According to PBE+D3(BJ), TiVS2Se2 [P3m1] has a formation energy from the elements of -0.97 eV atom⁻¹.
According to GGA-PBE, Ba3Hf3Al2As2 [P-4m2] (remark: doubtful) has a formation energy from the elements of 0.07 eV atom⁻¹.
At the optB88-vdW level, TaNb5AsP5 [Cm] (remark: doubtful: it includes the strain energy of another functional's geometry) shows a formation energy from the elements of -0.90 eV atom⁻¹.
At the r²SCAN level, rutile tin dioxide shows a formation energy from the elements of -1.87 eV atom⁻¹. As measured, it has a formation enthalpy of -580.9 kJ/mol (298 K, Barin thermochemical tables).
According to DFT-LDA, AlBN2 [P-62m] (remark: doubtful: it includes the strain energy of another functional's geometry) has a formation energy from the elements of -1.21 eV atom⁻¹.
At the GGA-PBE level, NiSnP2O8 [C2/m] shows a formation energy from the elements of -1.81 eV atom⁻¹.
According to GGA-PBE, ordered AlP0.4As0.6 [R3m] has a formation energy from the elements of -0.54 eV atom⁻¹.
At the PET-OMat-S (machine-learned potential) level, CsGeBrCl2 [P4/mmm] shows a formation energy from the elements of -1.41 eV atom⁻¹.
At the SevenNet-0 (machine-learned potential) level, ordered Sc0.75In0.25N [C2/c] shows a formation energy from the elements of -1.43 eV atom⁻¹.
At the MACE-MPA-0 (machine-learned potential) level, Fe4Pt5Ni7 [P-4m2] shows a formation energy from the elements of -0.18 eV atom⁻¹.
At the r²SCAN level, MgTiS3 [P1] shows a formation energy from the elements of -1.46 eV atom⁻¹.
According to LAK, PbGeSSe [Pm] (remark: doubtful: it includes the strain energy of another functional's geometry) has a formation energy from the elements of -0.39 eV atom⁻¹.
At the PBE+D3(BJ) level, ReSSe [R3m] shows a formation energy from the elements of -0.24 eV atom⁻¹.
At the MS2 level, Ti3PtAl4 [Pm] (remark: doubtful: it includes the strain energy of another functional's geometry) shows a formation energy from the elements of -0.50 eV atom⁻¹.
At the GGA-PBEsol level, CaLi2ZrS4 [Pc] shows a formation energy from the elements of -1.65 eV atom⁻¹.
According to SevenNet-l3i5+D3(BJ) (machine-learned potential), ordered Mg0.5Hg0.5Cl2 [P-4m2] (remark: doubtful: it relaxed to a cell whose proportions differ from the given one's by over 8%) has a formation energy from the elements of -1.27 eV atom⁻¹.
According to GGA-PBE, tantalum pentoxide [Pbam] (remark: doubtful: it includes the strain energy of another functional's geometry) has a formation energy from the elements of -2.74 eV atom⁻¹. In experiments on Ta2O5 (phase not stated), the formation enthalpy is -3.035 eV/atom (298 K).
At the GGA-PBE level, IrWO5 [Amm2] shows a formation energy from the elements of -1.38 eV atom⁻¹.
At the DFT-LDA level, copper aluminum ditelluride [P3m1] shows a formation energy from the elements of -0.23 eV atom⁻¹.
According to GGA-PBE, Ge3C [Cm] (remark: doubtful: it includes the strain energy of another functional's geometry) has a formation energy from the elements of 0.57 eV atom⁻¹.
At the GGA-PBEsol level, ordered Ta0.5Nb0.5N [Amm2] (Amm2 ordering, 58% unlike pairs) shows a formation energy from the elements of -1.37 eV atom⁻¹.
According to MACE-MPA-0 (machine-learned potential), PbSnO2Te [I4mm] has a formation energy from the elements of -0.96 eV atom⁻¹.
According to GGA-PBE, MoReTe4 [P-6m2] (remark: doubtful: it includes the strain energy of another functional's geometry) has a formation energy from the elements of 0.06 eV atom⁻¹.
At the MACE-MPA-0 (machine-learned potential) level, Zr3Ti3WN7 [Cm] shows a formation energy from the elements of -1.48 eV atom⁻¹.
At the DFT-LDA level, PdMoTe4 [P-3m1] (remark: doubtful: it includes the strain energy of another functional's geometry) shows a formation energy from the elements of -0.12 eV atom⁻¹.
At the GGA-PBE level, niobium iron antimonide half-Heusler shows a formation energy from the elements of -0.33 eV atom⁻¹.
According to PET-OMat-S (machine-learned potential), FeCoNi2Si8 [P4mm] has a formation energy from the elements of -0.38 eV atom⁻¹.
According to GGA-PBEsol, WMoSe6 [Pmma] (remark: doubtful: it relaxed to a cell whose proportions differ from the given one's by over 8%) has a formation energy from the elements of 0.25 eV atom⁻¹.
According to PBE+D3(BJ), Mo2SSe2Te [P3m1] has a formation energy from the elements of -0.63 eV atom⁻¹.
According to SevenNet-0 (machine-learned potential), LuYO3 [P3m1] has a formation energy from the elements of -3.58 eV atom⁻¹.
At the GGA-PBE level, PbZrN2 [P3m1] (remark: doubtful: it includes the strain energy of another functional's geometry) shows a formation energy from the elements of -0.55 eV atom⁻¹.
According to SevenNet-l3i5 (machine-learned potential), MgY4ScFe2 [R-3m] has a formation energy from the elements of 0.21 eV atom⁻¹.